Simulation summary

CaCuIn [P-62m] was studied in PBEsol, where its mean atomic volume equals 21 Å^3/atom.
Pd2Ni2AsP [P4mm, #99] was studied in HSEsol, where its mean atomic volume equals 13 Å^3/atom.
Within PET-OMat-S (machine-learned potential), Co8Pt3 [C2/m] is found to have a mean atomic volume of 12 Å^3/atom.
Within r2SCAN+rVV10, Sr2Ca2SbBiO [I4mm, #107] is found to have a mean atomic volume of 28 Å^3/atom.
YSc2N [R-3m] was studied in r²SCAN, where its mean atomic volume equals 20 Å^3/atom.
Within PET-OMat-S (machine-learned potential), LaPdSi2 [Cmcm, #63] is found to have a mean atomic volume of 20 Å^3/atom.
Within r²SCAN, MgPb6S7 [C2/m] is found to have a mean atomic volume of 26 Å^3/atom.
Within MACE-MPA-0+D3(BJ) (machine-learned potential), Y4Al2O9 [P21/c] is found to have a mean atomic volume of 14 Å^3/atom. Experimentally, it has a volume of 13.60 Å³/atom (293 K, diffraction).
MnIr3Al2 [P-3m1, #164] was studied in r²SCAN, where its mean atomic volume equals 14 Å^3/atom.
Within r²SCAN, ZnCd3Ge2Pb2As8 [C2] is found to have a mean atomic volume of 27 Å^3/atom.
CoCuIn3 [P3m1, #156] was studied in PBEsol, where its mean atomic volume equals 18 Å^3/atom.
Within PET-OMat-S (machine-learned potential), Ir2Co3 [I4/mmm, #139] is found to have a mean atomic volume of 12 Å^3/atom.
Within PBEsol, Ba3Ag3AlCd2Ge6 [F222, #22] (remark: doubtful: it relaxed to a cell whose proportions differ from the given one's by over 8%) is found to have a mean atomic volume of 23 Å^3/atom.
ZnAg2SiS4 [Fmm2, #42] was studied in LDA, where its mean atomic volume equals 20 Å^3/atom.
Ca3Rh [Pnma, #62] was studied in r²SCAN, where its mean atomic volume equals 30 Å^3/atom.
Sn2GeSi [P-3m1, #164] was studied in MACE-MPA-0 (machine-learned potential), where its mean atomic volume equals 28 Å^3/atom.